Simulation summary

According to DFT (LDA), Al1 Rh1 Ru1 Ti1 in F-43m, No. 216 has a N(E) within ~0.2 eV of E<sub>F</sub> of 0.070 states/eV per atom, a Hill shear modulus of 131.3 GPa, an E<sub>Hill</sub> of 333.8 GPa, a C11 of 432.8 GPa, a C12 of 147.6 GPa and a C44 of 124.3 GPa. At the MS2 level, Al1 La1 Mg1 Pd2 in I-4m2, No. 119 shows a N(E) within ~0.2 eV of E<sub>F</sub> of 0.558 states/eV per atom. According to DFT-r2SCAN, Ag1 Mo1 Rh1 in Imm2, No. 44 has a N(E) within ~0.2 eV of E<sub>F</sub> of 0.665 states/eV per atom, a Fermi velocity averaged over the Fermi surface of 4.093 10⁵ m/s, a free-carrier plasma energy averaged over all directions of 4.839 eV and a ρ × λ (directional average) of 10.40 10⁻¹⁶ Ω m². At the DFT-PBEsol level, B1 La1 Ru2 Si2 in P4/mmm, No. 123 (on the lattice of LaRu2Al2B) shows a N(E) within ~0.2 eV of E<sub>F</sub> of 0.453 states/eV per atom, a free-carrier plasma energy averaged over all directions of 3.837 eV, a basal-plane Drude plasma energy ħω_p of 3.354 eV, a Drude plasma energy ħω_p along the c axis of 4.654 eV, a ρ × λ (directional average) of 17.20 10⁻¹⁶ Ω m² and a (ρλ)_ab of 21.10 10⁻¹⁶ Ω m². At the DFT-PBEsol level, P1 Pd1 Zr1 in P-62m, No. 189 shows a N(E) within ~0.2 eV of E<sub>F</sub> of 0.672 states/eV per atom, a Hill shear modulus of 80.03 GPa, an E<sub>Hill</sub> of 209.1 GPa, a C11 of 277.0 GPa, a C12 of 136.6 GPa and a C13 of 132.4 GPa. At the DFT-r2SCAN level, N5 Nb4 in I4/m, No. 87 (-1.6% biaxial strain in the (001) plane) shows a N(E) within ~0.2 eV of E<sub>F</sub> of 0.183 states/eV per atom, an E<sub>strain</sub> of 11.55 meV per atom and a mean in-plane normal stress in the tension-positive convention of -10.80 GPa. At the r2SCAN+rVV10 level, Al3 Ga1 N3 P1 in P3m1, No. 156 shows a N(E) within ~0.2 eV of E<sub>F</sub> of 0.132 states/eV per atom. In experiments on Fe3Ga (Fm-3m), the ordered moment is 2.5 μB (for Fe). According to DFT-r2SCAN, L12 Fe<sub>3</sub>Ga in Pm-3m, No. 221 has a N(E) within ~0.2 eV of E<sub>F</sub> of 0.388 states/eV per atom, a Fermi velocity averaged over the Fermi surface of 3.610 10⁵ m/s, a spin polarization around the Fermi energy of -42.90 % and a largest local magnetic moment (spin contribution) of 2.586 μB. According to DFT-HSE06, In1 La1 Pd2 in R-3m, No. 166 has a N(E) within ~0.2 eV of E<sub>F</sub> of 0.438 states/eV per atom, a Fermi velocity averaged over the Fermi surface of 6.680 10⁵ m/s, a Hill shear modulus of 31.12 GPa, an E<sub>Hill</sub> of 82.42 GPa, a C11 of 140.4 GPa and a C12 of 69.42 GPa. According to vdW-DF-C09, rock-salt GaSb has a N(E) within ~0.2 eV of E<sub>F</sub> of 0.576 states/eV per atom, a Fermi velocity averaged over the Fermi surface of 11.50 10⁵ m/s and a total energy per atom referenced to the zinc-blende (B3) structure of 140.1 meV per atom. According to DFT-HSE06, Cu1 Rh1 Te4 in P2/m, No. 10 (+1.6% uniaxial strain along [100], other dimensions held) has a N(E) within ~0.2 eV of E<sub>F</sub> of 0.216 states/eV per atom. At the r2SCAN+SOC level, ordered Mg<sub>0.5</sub>Zn<sub>0.5</sub>Rh in Fm-3m, No. 225 shows a N(E) within ~0.2 eV of E<sub>F</sub> of 0.627 states/eV per atom and a Fermi velocity averaged over the Fermi surface of 5.671 10⁵ m/s. At the DFT-PBEsol level, Ni2In in Fd-3m shows a N(E) within ~0.2 eV of E<sub>F</sub> of 1.277 states/eV per atom, a Hill shear modulus of 34.89 GPa, an E<sub>Hill</sub> of 97.49 GPa, a C11 of 199.1 GPa, a C12 of 136.8 GPa and a C44 of 37.64 GPa. According to DFT-HSE06, C1 Ge1 Si6 in P3m1, No. 156 (+1.5% biaxial strain in the (0001) plane) has a N(E) within ~0.2 eV of E<sub>F</sub> of 0.030 states/eV per atom, an E<sub>strain</sub> of 5.779 meV per atom and a mean in-plane normal stress in the tension-positive convention of 3.374 GPa. According to SCAN, Hf1 S2 Sn1 Te2 in P3m1, No. 156 (+1% uniaxial strain along [11-20]) has a N(E) within ~0.2 eV of E<sub>F</sub> of 0.201 states/eV per atom. According to rSCAN, S1 Zr1 in P4/nmm, No. 129 (-1.6% biaxial strain in the (110) plane) has a N(E) within ~0.2 eV of E<sub>F</sub> of 0.634 states/eV per atom, an E<sub>strain</sub> of 9.608 meV per atom and a mean in-plane normal stress in the tension-positive convention of -5.491 GPa. At the DFT-HSE06 level, Co1 Pt8 in I4/mmm, No. 139 (+1.5% biaxial strain in the (001) plane, other dimensions held) shows a N(E) within ~0.2 eV of E<sub>F</sub> of 0.587 states/eV per atom, a spin polarization around the Fermi energy of -7.70 % and a largest local magnetic moment (spin contribution) of 2.542 μB. At the MS2 level, C11b Cr2Al in I4/mmm (-0.8% biaxial strain in the (110) plane) shows a N(E) within ~0.2 eV of E<sub>F</sub> of 0.705 states/eV per atom, a Fermi velocity averaged over the Fermi surface of 3.308 10⁵ m/s, an E<sub>strain</sub> of 2.096 meV per atom and a mean in-plane normal stress in the tension-positive convention of -3.360 GPa. At the DFT-r2SCAN level, Cu1 Sc1 Y1 in I4mm, No. 107 shows a N(E) within ~0.2 eV of E<sub>F</sub> of 1.108 states/eV per atom, a Fermi velocity averaged over the Fermi surface of 2.100 10⁵ m/s, a free-carrier plasma energy averaged over all directions of 2.785 eV, a basal-plane Drude plasma energy ħω_p of 3.006 eV, a Drude plasma energy ħω_p along the c axis of 2.279 eV and a ρ × λ (directional average) of 17.89 10⁻¹⁶ Ω m². According to HSE12s+SOC, Mo3 Pd1 in Pm-3n, No. 223 has a N(E) within ~0.2 eV of E<sub>F</sub> of 0.732 states/eV per atom. At the HSE03 level, AuGa2 in Ibam shows a N(E) within ~0.2 eV of E<sub>F</sub> of 0.288 states/eV per atom. At the DFT-r2SCAN level, Fe4 Hf1 Si3 in P4/mmm, No. 123 shows a N(E) within ~0.2 eV of E<sub>F</sub> of 0.282 states/eV per atom. According to optB88-vdW, Cu1 Sb1 Zn1 in Cmcm, No. 63 (remark: doubtful) has a N(E) within ~0.2 eV of E<sub>F</sub> of 0.282 states/eV per atom. At the DFT-PBEsol level, Ge2 Ta2 W1 Zr1 in I4mm, No. 107 shows a N(E) within ~0.2 eV of E<sub>F</sub> of 0.564 states/eV per atom.